Compound, Symmetry, System, Theory, Result, measured
tetradymite-type Bi2SeTe2, -, -, rev-vdW-DF2, lattice parameter a 4.331 Å; lattice parameter c 30.26 Å; ρ 7.623 g/cm3; avg. NN distance rNN 3.076 Å, "a = 4.307, c = 30.051 Å (tetradymite-type, ordered Te/Se layers, 300 K, hexagonal setting, powder XRD), density 7.5 g/cm³ (kawazulite)"
ordered WS1.5Se0.5, -, "nanosheet, uniaxial ε = +0.5% along the shortest lattice translation", DFT-PBEsol, lattice parameter a 3.193 Å; cell parameter along the b axis 5.492 Å; avg. NN distance rNN 2.418 Å; separation of the outermost nuclei along the surface normal 3.286 Å; minimum distance from W to its nearest neighbors 2.391 Å; maximum distance from W to its first-shell neighbors 2.525 Å, -
CoCu5Sn6, R-3, +3% biaxial strain in the (0001) plane, DFT-PBE, lattice parameter a 7.336 Å; lattice parameter c 15.10 Å; ρ 7.707 g/cm3; avg. NN distance rNN 2.571 Å; minimum distance from Cu to its nearest neighbors 2.485 Å; maximum distance from Cu to its first-shell neighbors 2.818 Å, -
Ir1 Mn3, "P63/mmc, #194", +1.5% uniaxial deformation along [1-100], DFT-PBE, lattice parameter a 5.219 Å; lattice parameter c 4.029 Å; ρ 12.61 g/cm3; avg. NN distance rNN 2.460 Å; minimum distance from Mn to its nearest neighbors 2.418 Å; maximum distance from Mn to its first-shell neighbors 2.784 Å, "unstrained Ir1 Mn3 (L12 (AuCu3 type), Pm-3m): density 11070 kg/m³"